## Bi2Ge2O7 (space group C2/m)
HSE06 results
average Ge-site bond length (4 nearest neighbors): 1.752 Å

## V2Ni (space group #164)
r²SCAN results
volume per atom: 12.2 A^3/atom

## Pt2CuSi (space group P4/mmm)
sX-LDA results
calculated energy band gap: 0.00 eV

## NaLi2GaI4 (space group I4/mmm)
PET-OMat-S (machine-learned potential) results
remark: doubtful: the cell and its end members may not have kept one structure
enthalpy of mixing ΔH_mix from the I4/mmm end members Na3GaI4 and Li3GaI4: 16.28 meV atom⁻¹

## HgBiOSe (space group #5)
HSE06 results
calculated energy band gap: 1.75 eV

## Mo2WB6 (space group #166)
PET-OMat-S (machine-learned potential) results
remark: without LO-TO splitting
highest phonon wavenumber at q = 0 (without LO–TO splitting): 849 cm^-1

## Cd2Sn2BiAs3 (space group #5)
PBEsol results
min. optical phonon freq. at Γ (imag. as negative): 31.38 cm^-1

## Ta6C5 (space group C2/m), +2% biaxial strain in the (001) plane
r²SCAN results
min. optical phonon freq. at Γ (imag. as negative): 104.3 cm^-1

## Mg2ZrPt4Ge (space group #123)
OFR2 results
E_form: -0.73 eV/atom

## Ba2ScAgO4 (space group #123)
PBEsol results
orientationally averaged effective hole mass (harmonic average): 0.876 m_e
Voigt–Reuss–Hill shear modulus: 35.29 GPa
Young's modulus (Voigt–Reuss–Hill average): 93.89 GPa
c11: 172.5 GPa
c12: 52.14 GPa

## ZrAl2Si (space group #139)
PBEsol results
volume per atom: 16.4 A^3/atom

## IrRh2Zn (space group #139)
r²SCAN results
ρ_ab (phonon-limited, 300 K): 8.849 μΩ·cm
c-axis electron-phonon resistivity at 300 K: 14.61 μΩ·cm
electron-phonon mass enhancement parameter λ: 0.208
electron MFP at 300 K: 11.61 nm

## Rb2AsOF5 (space group #107), +1% biaxial strain in (110), no Poisson relaxation
PBEsol results
remark: without LO-TO splitting
highest phonon wavenumber at q = 0 (without LO–TO splitting): 843 cm^-1

## Ta2NbNi (space group #123)
PBEsol results
calculated energy band gap: 0.00 eV

## CaAgSeCl (space group #166)
r2SCAN+D3(BJ) results
min. optical phonon freq. at Γ (imag. as negative): 49.93 cm^-1

## V6MoRh (space group #65)
SevenNet-l3i5 (machine-learned potential) results
bulk elastic modulus: 194 GPa

## LuTaO4 (space group #13), under uniaxial strain of +1.6% in the [010] direction
r²SCAN results
strain-induced change in total energy: 0.697 meV atom⁻¹
axial stress under uniaxial loading (tensile positive): 1.021 GPa

## C6N4 (space group #14), under 1 GPa pressure
HSEsol results
calculated energy band gap: 2.86 eV

## Au3Co2NiO6 (space group C2/m)
AM05 results
remark: not the ground state; doubtful: it includes the strain energy of another functional's geometry
E_form: -0.63 eV/atom

## Al3As2Sb (space group #44), +3% isotropic strain within the (010) plane
SCAN+rVV10 results
calculated E_g (direct): 1.367 eV

## Sr2HfSnO6 (space group #12)
r2SCAN+D3(BJ)-ATM results
min. optical phonon freq. at Γ (imag. as negative): 68.02 cm^-1
mean electronic dielectric constant ε_∞: 3.928
directionally averaged long-wavelength refractive index: 1.982

## CaH4Se2Br2 (space group #12)
r²SCAN results
calculated E_g (direct): 3.780 eV

## SrBiBS4 (space group #12), -2.4% isotropic strain within the (100) plane
PBEsol results
min. optical phonon freq. at Γ (imag. as negative): 24.36 cm^-1
mean electronic dielectric constant ε_∞: 8.150
directionally averaged long-wavelength refractive index: 2.855

## InGa2Al2N5 (space group #44)
PBEsol results
remark: without LO-TO splitting
highest phonon wavenumber at q = 0 (without LO–TO splitting): 744 cm^-1

## CoNi2Cu (space group #123)
PBEsol+SOC results
mean density of states in a window of roughly ±0.2 eV centred on E_F: 0.850 states/eV per atom
maximum local spin moment: 1.687 μB
largest orbital moment magnitude on any atom: 0.077 μB

## SrHfO3 (space group R-3c)
SOGGA11-X results
calculated E_g (direct): 7.966 eV
measured: SrHfO3 (Pnma): band gap 6.1 eV (film, spectroscopic ellipsometry)

## MoRu4Co (space group R3), +0.8% biaxial strain in the (0001) plane
HSE06 results
volume per atom: 13.2 A^3/atom

## Sn7C (space group #6), +5.4% shear deformation between [001] and [010]
PBEsol results
min. optical phonon freq. at Γ (imag. as negative): 18.16 cm^-1

## TiNbSe4 (space group P2/m), +2% biaxial strain in the (001) plane, other dimensions held
r2SCAN+D3(BJ) results
average nearest-neighbour interatomic distance: 2.577 Å
shortest Ti–neighbor distance in the first coordination shell: 2.568 Å
longest center-to-vertex distance in the Ti coordination polyhedron: 2.581 Å

## LuIn3GaN5 (space group #160)
HSE06 results
E_form: -0.32 eV/atom

## Ba3Ti2O6 (space group #139)
r²SCAN results
remark: without LO-TO splitting
highest phonon wavenumber at q = 0 (without LO–TO splitting): 573 cm^-1

## W3Ti (space group #225)
HISS results
remark: doubtful
mean density of states in a window of roughly ±0.2 eV centred on E_F: 0.659 states/eV per atom